First-principles data

Calculations on CsRbGe2I6 (P4/mmm) with DFT-PBEsol yield a density of 4.638 g/cm³, a mean distance to the nearest neighbour of 3.170 Å, a lattice constant a of 5.862 Å, a lattice constant c of 11.72 Å and a mean distance from the Ge site to its 6 nearest neighbours of 2.931 Å.
Calculations on Li2O (Fm-3m) (+2.4% biaxial strain in the (001) plane) with DFT-PBE yield a density of 1.919 g/cm³, a mean distance to the nearest neighbour of 2.033 Å, a shortest distance from Li to its first shell of neighbours of 2.033 Å, a longest distance from Li to its first shell of neighbours of 2.033 Å and a strain normal to the (001) plane of -0.418 %. In experiments on unstrained Li2O (Fm-3m), the density is 2013 kg/m³ (298 K).
Calculations on Mg2Bi (P6/mmm, No. 191) with DFT-PBE yield a density of 5.421 g/cm³, a mean distance to the nearest neighbour of 3.107 Å, a lattice constant a of 5.105 Å, a lattice constant c of 3.497 Å and a mean distance from the Mg site to its 11 nearest neighbours of 3.309 Å.
Calculations on RuAl (P-6m2) with DFT-PBEsol yield a density of 7.755 g/cm³, a mean distance to the nearest neighbour of 2.547 Å, a lattice constant a of 2.855 Å, a lattice constant c of 3.885 Å and a mean distance from the Ru site to its 12 nearest neighbours of 2.701 Å. Experiment gives RuAl (B2, Pm-3m) a density of 7.95 g/cm³.
Calculations on cubic perovskite RbCdF3 with DFT-PBEsol yield a density of 4.906 g/cm³, a mean distance to the nearest neighbour of 2.392 Å, a lattice constant a of 4.418 Å and a mean distance from the Cd site to its 6 nearest neighbours of 2.209 Å. Measurements on it find a density of 4.971 g/cm³ (perovskite (cubic), 298 K, X-ray) and a = 4.399 Å (cubic perovskite).
Calculations on CuBF4 (Cmcm, No. 63) with DFT-PBE yield a density of 2.911 g/cm³, a mean distance to the nearest neighbour of 1.499 Å and a lattice constant c of 6.132 Å.
With DFT-PBE, we obtain for Sr2GeSi2O8 (P4bm, No. 100) a density of 4.014 g/cm³, a mean distance to the nearest neighbour of 1.795 Å, a lattice constant a of 8.289 Å and a lattice constant c of 5.202 Å.
With DFT-PBE, we obtain for BiTe (Fm-3m, No. 225) (under biaxial strain of +1.5% in the (110) plane) a density of 8.057 g/cm³, a mean distance to the nearest neighbour of 3.242 Å, a shortest distance from Bi to its first shell of neighbours of 3.242 Å, a longest distance from Bi to its first shell of neighbours of 3.301 Å and a strain normal to the (110) plane of -2.160 %. Experiment gives unstrained BiTe (tsumoite, P-3m1) a density of 8.16 g/cm³ (natural mineral, directly measured).
With DFT-PBEsol, we obtain for LaWP3 (R-3c, No. 167) a density of 6.909 g/cm³, a mean distance to the nearest neighbour of 2.499 Å, a lattice constant a of 6.920 Å, a lattice constant c of 14.45 Å and a mean distance from the P site to its 2 nearest neighbours of 2.398 Å.
With rev-vdW-DF2, we obtain for PbSnS2 (P-1, No. 2) a density of 6.356 g/cm³, a mean distance to the nearest neighbour of 2.675 Å, a lattice constant a of 5.940 Å, a lattice constant b of 5.946 Å and a lattice constant c of 12.22 Å. Measurements on PbSnS2 (teallite, Pnma) find a density of 6.5 g/cm³ (298 K, X-ray cell volume).
With DFT-PBEsol, we obtain for CoRuCu (P3m1, No. 156) a density of 10.38 g/cm³, a mean distance to the nearest neighbour of 2.489 Å, a lattice constant a of 2.579 Å, a lattice constant c of 6.210 Å and a mean distance from the Ru site to its 12 nearest neighbours of 2.572 Å.
Calculations on SnO2 (P3221, No. 154) with DFT-PBE yield a density of 4.520 g/cm³, a mean distance to the nearest neighbour of 1.968 Å, a lattice constant a of 5.482 Å, a lattice constant c of 6.383 Å and a mean distance from the Sn site to its 4 nearest neighbours of 1.972 Å. When SnO2 (tetragonal, P42/mnm) is measured, the density is 7 g/cm³.
Calculations on CoNi3Si8 (Pm-3m, No. 221) (under biaxial strain of +1.5% in the (001) plane) with DFT-PBEsol yield a density of 4.898 g/cm³, a mean distance to the nearest neighbour of 2.319 Å, a shortest distance from Ni to its first shell of neighbours of 2.336 Å, a longest distance from Ni to its first shell of neighbours of 2.339 Å and a strain normal to the (001) plane of -1.537 %.
With DFT-PBEsol, we obtain for CaC2 (I4/mmm, No. 139) a density of 2.301 g/cm³, a mean distance to the nearest neighbour of 1.686 Å, a lattice constant a of 3.820 Å, a lattice constant c of 6.338 Å and a mean distance from the Ca site to its 10 nearest neighbours of 2.727 Å. When CaC2 (I4/mmm) is measured, the density is 2.22 g/cm³ (specific gravity) and a = 3.88 Å.
Calculations on MgZn4CdS6 (C2, No. 5) with DFT-PBEsol yield a density of 3.961 g/cm³, a mean distance to the nearest neighbour of 2.346 Å, a lattice constant a of 12.26 Å, a lattice constant b of 5.510 Å, a lattice constant c of 7.721 Å and a β of the conventional cell of 108.3 °.
Calculations on VO2 (P42nm) with DFT-PBE (remark: not the ground state) yield a density of 4.550 g/cm³, a mean distance to the nearest neighbour of 1.840 Å, a lattice constant a of 4.580 Å, a lattice constant c of 2.885 Å and a mean distance from the V site to its 6 nearest neighbours of 1.947 Å. In the lab, VO2 (P21/c) shows a density of 4.654 g/cm³.
With DFT-PBEsol, we obtain for CoTiF6 (P4/mmm, No. 123) (67% unlike-species pairs, P4/mmm ordering) a density of 3.165 g/cm³ and a mean distance to the nearest neighbour of 1.875 Å.
Calculations on MgAs2TiS6 (R3, No. 146) with DFT-PBEsol yield a density of 3.341 g/cm³, a mean distance to the nearest neighbour of 2.370 Å, a lattice constant a of 6.402 Å and a mean distance from the As site to its 6 nearest neighbours of 2.596 Å.
Calculations on half-Heusler TiPtSn (F-43m, No. 216) (under biaxial strain of -3% in the (001) plane) with DFT-PBEsol yield a density of 10.58 g/cm³, a mean distance to the nearest neighbour of 2.644 Å, a shortest distance from Ti to its first shell of neighbours of 2.644 Å, a longest distance from Ti to its first shell of neighbours of 2.644 Å and a strain normal to the (001) plane of 3.558 %.
With DFT-PBEsol, we obtain for Hf2Au (I4/mmm, No. 139) a density of 15.54 g/cm³, a mean distance to the nearest neighbour of 2.935 Å, a lattice constant a of 3.206 Å, a lattice constant c of 11.52 Å and a mean distance from the Au site to its 12 nearest neighbours of 3.026 Å. Experiment gives it a = 3.231, c = 11.606 Å (X-ray powder diffraction).
Calculations on TaNiSi4 (F222, No. 22) with DFT-PBE yield a density of 6.992 g/cm³, a mean distance to the nearest neighbour of 2.592 Å, a lattice constant a of 4.597 Å, a lattice constant b of 8.088 Å, a lattice constant c of 8.994 Å and a mean distance from the Ta site to its 10 nearest neighbours of 2.658 Å.
Calculations on SnPbSe2 (P4/mmm, No. 123) with DFT-PBE yield a density of 6.961 g/cm³, a mean distance to the nearest neighbour of 3.067 Å, a lattice constant a of 4.338 Å, a lattice constant c of 6.135 Å and a mean distance from the Sn site to its 6 nearest neighbours of 3.067 Å.
With DFT-PBE, we obtain for Co2WReO8 (P2) a density of 7.818 g/cm³, a mean distance to the nearest neighbour of 1.896 Å, a lattice constant a of 4.632 Å, a lattice constant b of 5.688 Å, a lattice constant c of 4.965 Å and a β of the conventional cell of 90.11 °.
Calculations on Sc5AlN6 (P31m, No. 157) with DFT-PBE yield a density of 3.585 g/cm³, a mean distance to the nearest neighbour of 2.060 Å, a lattice constant a of 6.318 Å, a lattice constant c of 4.500 Å and a mean distance from the Sc site to its 4 nearest neighbours of 2.155 Å.
Calculations on zinc-blende CuO with DFT (LDA) yield a density of 6.193 g/cm³, a mean distance to the nearest neighbour of 1.906 Å, a lattice constant a of 4.402 Å and a mean distance from the Cu site to its 4 nearest neighbours of 1.906 Å. Measurements on CuO (C2/c) find a density of 6.4 g/cm³ (293 to 298 K).
With DFT-PBE, we obtain for HgCdSe2 (P3m1, No. 156) a density of 6.437 g/cm³, a mean distance to the nearest neighbour of 2.698 Å, a lattice constant a of 4.413 Å, a lattice constant c of 7.205 Å and a mean distance from the Hg site to its 4 nearest neighbours of 2.710 Å.
With DFT-PBE, we obtain for Sr2MnFeO6 (Fm-3m, No. 225) a density of 5.477 g/cm³, a mean distance to the nearest neighbour of 2.094 Å, a lattice constant a of 7.738 Å and a mean distance from the Fe site to its 6 nearest neighbours of 1.933 Å.
Calculations on MgZnS2 (R-3m, No. 166) with DFT-PBE yield a density of 3.702 g/cm³, a mean distance to the nearest neighbour of 2.573 Å, a lattice constant a of 3.658 Å, a lattice constant c of 17.86 Å and a mean distance from the S site to its 6 nearest neighbours of 2.584 Å.
Calculations on Ca2AuInO4 (P4/mmm, No. 123) with DFT-PBE yield a density of 6.435 g/cm³, a mean distance to the nearest neighbour of 2.267 Å, a lattice constant a of 4.287 Å, a lattice constant c of 6.401 Å and a mean distance from the In site to its 4 nearest neighbours of 2.144 Å.
With DFT-r2SCAN, we obtain for geikielite (MgTiO3) a density of 3.903 g/cm³, a mean distance to the nearest neighbour of 1.906 Å, a lattice constant a of 5.055 Å, a lattice constant c of 13.86 Å and a mean distance from the Mg site to its 6 nearest neighbours of 2.096 Å. When it is measured, the density is 4 g/cm³ and a = 5.054, c = 13.905 Å (geikielite, powder, 298 K, after cooling from 890 C, X-ray diffraction).
Calculations on Pt2HgS3 (P-3m1, No. 164) with DFT-r2SCAN yield a density of 9.755 g/cm³, a mean distance to the nearest neighbour of 2.440 Å, a lattice constant a of 7.124 Å, a lattice constant c of 5.321 Å and a mean distance from the S site to its 3 nearest neighbours of 2.378 Å.
With PBE+D3(BJ), we obtain for 1T-HfSe2 a density of 7.692 g/cm³, a mean distance to the nearest neighbour of 2.666 Å, a lattice constant a of 3.713 Å, a lattice constant c of 6.083 Å and a mean distance from the Hf site to its 6 nearest neighbours of 2.666 Å. As measured, it has a density of 7.46 g/cm³ and a = 3.748, c = 6.159 Å (octahedral coordination).